| crystal | symmetry | system | expt. | theory | calculated band gap [eV] |
|---|---|---|---|---|---|
| HfTiN | #65 | under uniaxial strain of -1.5% in the [100] direction | - | SCAN | 0.00 |
| Ge3TiO8 | C2/m | - | - | TPSS | 1.89 |
| cubic Mg$_{2}$Ge | - | lattice fixed to that of Mg$_{2}$Si | unstrained Mg2Ge (Fm-3m): band gap 0.74 eV (extrapolated to 0 K) | r2SCAN meta-GGA | 0.41 |
| Si2CGe | R3m | +1% uniaxial strain along [0001] | - | GFN1-xTB (tight binding) | 0.00 |